Computed values

r²SCAN predicts that antimony replacing selenium (Sb_{Se}) (5-fold site) in MnSe [Amm2, no. 38] (1 in every 12 substituted) has a substitution energy of 2.36 eV.
GGA-PBEsol gives bromine replacing chlorine (Br_{Cl}) in Rb₂NbCl₆ [Fm-3m, no. 225] (1 in every 24 substituted) a substitution energy of 0.39 eV.
r²SCAN predicts that a two-dimensional structure of Pt₃TeS₂Se₃ [Cm, no. 8] (1 monolayer) (remark: doubtful) has an ionization energy of 5.61 eV.
r2SCAN+rVV10+SOC predicts that the Zr₂IrPtSi₂(100) surface [Pmn2₁, no. 31] (thickness t = 7.8 Å) has a work function of 4.48 eV.
r²SCAN gives the (100) surface of CaP3 [C2/m] (7.9 Å film) an ionization energy of 4.10 eV.
MS-B86bl gives SrOsO₃ [C2/m, no. 12] a calculated band gap of 0.00 eV.
HSE predicts that the LiCl(001) surface [P4₂/mnm, no. 136] (thickness t = 11.8 Å) has a calculated band gap of 7.06 eV. In the lab, bulk LiCl (rock salt, Fm-3m) shows a band gap of 9.4 eV (mostly low-temperature values).
PET-OMat-S+D3(BJ) (machine-learned potential) predicts that the ordered In₀.₂Ga₀.₈P₀.₂As₀.₈(11-20) surface [R3m, no. 160] (thickness t = 6.0 Å) has a surface energy of 0.79 J/m².
r²SCAN predicts that Rb₂HOCl [P2₁/m, no. 11] has a calculated smallest direct gap of 4.239 eV.
HSE predicts that gold replacing rhodium (Au_{Rh}) (next to 5 Rh and 7 Ru) in Ru₅Rh₇ [P2/m, no. 10] (1 in every 14 substituted) has a substitution energy of 1.07 eV.
GGA-PBEsol gives V₃Mo₃Si₂ [R32, no. 155] a density of states within about 0.4 eV of the Fermi level of 0.500 states/eV per atom.
HSE predicts that the Au₂CuZn₄(0001) surface [R-3m, no. 166] (thickness t = 13.6 Å) has a calculated band gap of 0.00 eV.
r2SCAN+SOC gives a neutral N interstitial in CaAg2Ga2 [P4/nmm] (30-atom cell, from the pure elements) (remark: doubtful: it includes the strain energy of another functional's geometry) a formation energy of 0.36 eV.
PET-MAD-S 1.6 (machine-learned potential) gives the Hf₃Ti₃GeSi₂(10-10) surface [P-62m, no. 189] (thickness t = 6.0 Å) a surface energy of 2.43 J/m².
PET-OMat-S (machine-learned potential) predicts that BaMg2Sb2 [P-3m1] has a volume of 33.1 Å³ per atom. Experiment gives it a volume of 31.92 Å³/atom (diffraction).
GGA-PBEsol gives the PdNiSn₄(101) surface [P4/mmm, no. 123] (thickness t = 7.3 Å) a density of states within about 0.2 eV of the Fermi level of 0.488 states/eV per atom.